{"compound": "marcasite-type FeSe2", "space_group": "Pnnm", "method": "HSE06", "computed min. direct gap [eV]": 2.090}
{"compound": "Ga2GeSiO7", "space_group": "Cm", "method": "HSE06@PBE", "computed min. direct gap [eV]": 4.233}
{"compound": "ordered MoS0.75Se1.25", "space_group": "Pm", "method": "SCAN", "computed min. direct gap [eV]": 1.284}
{"compound": "Na2O", "space_group": "Pn-3m", "method": "LDA", "computed min. direct gap [eV]": 0.665}
{"compound": "alpha-GaN", "system": "+1.5% biaxial strain in the (11-20) plane", "method": "GW (G₀W₀@PBE)", "computed min. direct gap [eV]": 2.821, "expt.": "unstrained GaN (hexagonal, P63mc): band gap = 3.4 eV"}
{"compound": "ordered In0.5Ga0.5P", "space_group": "Cm", "system": "-0.75% uniaxial strain along [100]", "method": "PBE0@PBE", "computed min. direct gap [eV]": 2.147, "expt.": "unstrained In0.5Ga0.5P (alloy, F-43m): band gap = 1.9 eV (295 K)"}
{"compound": "InBN2", "space_group": "P3m1", "method": "GW (G₀W₀@PBEsol)", "computed min. direct gap [eV]": 0.840}
{"compound": "InGaN2", "space_group": "P3m1", "method": "PBEsol", "computed min. direct gap [eV]": 0.175, "expt.": "In0.5Ga0.5N (alloy, wurtzite, P63mc): band gap = 1.75 eV (film, 295 K, optical absorption)"}
{"compound": "MgCdSSe", "space_group": "P3m1", "system": "-2.4% biaxial strain in the (10-10) plane", "method": "HSE06@PBE", "computed min. direct gap [eV]": 2.206}
{"compound": "Cs2PdF6", "space_group": "Fm-3m", "system": "on the lattice of Rb2PdF6", "method": "r2SCAN", "computed min. direct gap [eV]": 2.711}
{"compound": "ordered W0.5Mo0.5S2", "system": "sheet, -1.5% uniaxial strain in its plane, at right angles to a shortest lattice vector", "method": "r2SCAN", "computed min. direct gap [eV]": 1.872}
{"compound": "ordered Sc0.5Al0.5N", "space_group": "P4/mmm", "method": "PBE", "computed min. direct gap [eV]": 0.726}